Simulation summary

With r2SCAN meta-GGA, we obtain for monoclinic AlCZr2 (space group C2/m) a volume per atom of 17 Å3/atom.
Calculations on rhombohedral B2PaPt6 (space group R-3m) with r2SCAN meta-GGA yield a volume per atom of 15 Å3/atom.
With r2SCAN+rVV10, we obtain for orthorhombic H2Nb2SnTi (space group Ama2) a volume per atom of 13 Å3/atom.
Calculations on monoclinic Ge2PbRh3 (space group P21/c) with r2SCAN meta-GGA yield a volume per atom of 17 Å3/atom.
Calculations on orthorhombic B2W5 (space group Cmmm) (spin-paired calculation) with r2SCAN meta-GGA yield a volume per atom of 13 Å3/atom.
Calculations on rhombohedral Al3Hf2Rh (space group R-3m) with r2SCAN+rVV10 yield a volume per atom of 17 Å3/atom.
Calculations on tetragonal Ta4NbC4H (space group I4/m) with r2SCAN meta-GGA yield a volume per atom of 11 Å3/atom.
With r2SCAN meta-GGA, we obtain for monoclinic GePd2Sn (space group P21/m) a volume per atom of 18 Å3/atom.
With r2SCAN meta-GGA, we obtain for RbCaH3 (space group Pm-3m) a volume per atom of 18 Å3/atom. Experiment gives RbCaH3 (Pm-3m) a volume of 18.80 Å³/atom (diffraction).
Calculations on orthorhombic As4Co4Nb3 (space group Cmm2) with r2SCAN meta-GGA yield a volume per atom of 16 Å3/atom.
With r2SCAN+rVV10, we obtain for TaSb (space group P-6m2) a volume per atom of 21 Å3/atom.
With r2SCAN meta-GGA, we obtain for tetragonal NdRh2Si2 (space group I4/mmm) a volume per atom of 17 Å3/atom. In experiments on NdRh2Si2 (I4/mmm), the volume is 16.48 Å³/atom (diffraction).
Calculations on orthorhombic C4Ta2WZr (space group Cmmm) with r2SCAN meta-GGA yield a volume per atom of 11 Å3/atom.
With r2SCAN meta-GGA, we obtain for orthorhombic PtReRh2 (space group Pmma) a volume per atom of 14 Å3/atom.
Calculations on monoclinic Ag2Br10Ca3K2 (space group C2/m) with r2SCAN meta-GGA yield a volume per atom of 31 Å3/atom.
Calculations on hexagonal molybdenum(IV) selenide (space group P-62c) with optB86b-vdW yield a volume per atom of 21 Å3/atom.